Calculated properties

r2SCAN run on tetragonal Al3Mn4Si4 in I4/mmm, #139 finished: E_form = -0.28 eV per atom
r²SCAN+rVV10 run on monoclinic Ag3PSe4 in C2, #5 finished: volume = 23.6 A^3/atom
HSE06 run on orthorhombic TiP2O7 in Pba2, #32 finished: theoretical band gap = 5.39 eV
r²SCAN+U run on Ti2O3 in Immm finished: volume = 11.3 A^3/atom [experiment: Ti2O3 (R-3c): volume = 10.53 Å³/atom (diffraction)]
r²SCAN+rVV10 run on cubic Sn2Na2S3 in I2_13, #199 finished: magnetization M = 0.00 Bohr magnetons per atom
r²SCAN+U run on cubic WNi3Hg2O8 in P4_332, #212 (remark: the magnetic order is undecided) finished: magnetization M = 0.14 Bohr magnetons per atom
r2SCAN run on trigonal MgSc6B8N3 in P-3m1, #164, spin-orbit: if heavy finished: electrical resistivity due to phonon scattering at 300 K in the direction of highest conductivity (r²SCAN plus any spin-orbit coupling correction) = 12.58 μΩ cm, ratio of worst-direction to best-direction resistivity in r2SCAN, after any SOC correction = 6.19, phonon-limited resistivity at 77 K from the Ziman formula (r2SCAN, including any spin-orbit correction) = 0.49 μΩ cm, relative temperature coefficient of the electron-phonon resistivity, d(ln ρ)/dT, at 300 K = 0.551 % per K, τ_Drude (300 K, r2SCAN, SOC-corrected where applicable) = 23.2 fs, plasma frequency (r2SCAN, with any SOC correction) = 3.48 eV
HSE06 run on tetragonal AlNaKRbH2F4 in P4_2/mmc, #131 finished: HSE06 band gap = 7.13 eV
r²SCAN+rVV10 run on cubic CaO2 in Pa-3, #205 finished: ρ = 3.05 g cm⁻³, E_hull (compound itself excluded from the hull) = 76 meV per atom, cohesive energy = 4.79 eV per atom [experiment: CaO2 (I4/mmm): density = 3.23 g/cm³]
r²SCAN+rVV10 run on orthorhombic ordered RbBaSb0.5P0.5 in Cmm2, #35 finished: ρ = 3.63 g cm⁻³, E_hull (compound itself excluded from the hull) = 95 meV per atom, cohesive energy = 2.94 eV per atom
HSE06 run on Zn2GaO2N in R3m finished: theoretical band gap = 2.40 eV
HSE06 run on cubic AlLaBaSiO6 in F-43m, #216 finished: theoretical minimum direct band gap = 5.72 eV
r²SCAN+rVV10 run on cubic Be3ZnSe4 in P-43m, #215 finished: volume = 18.4 A^3/atom
r2SCAN run on monoclinic CsLuSeO3I2 in P2_1/m, #11, temperature: 300 finished: lattice contribution to the thermal conductivity at 300 K, maximized over direction (Boltzmann equation, r2SCAN functional) = 0.90 W m-1 K-1, r2SCAN-BTE orientationally averaged lattice thermal conductivity at 300 K in the isotopically pure limit = 0.66 W m-1 K-1, Γ_4ph/Γ_total of heat-carrying phonons at 300 K (r2SCAN, BTE) = 23.0 %, phonon MFP at 50% of cumulative κ_L at 300 K from the Boltzmann transport equation with r2SCAN = 2.9 nm, κ_L along a at 300 K (BTE, r2SCAN) = 0.74 W m-1 K-1, component of the lattice thermal conductivity tensor along b at 300 K (DFT-r2SCAN, BTE) = 0.90 W m-1 K-1
HSE06 run on trigonal TiCaTeO6 in P312, #149 finished: volume = 12.8 A^3/atom
r²SCAN+rVV10 run on monoclinic Hg3As4O8 in P2_1/c, #14 finished: theoretical minimum direct band gap = 2.86 eV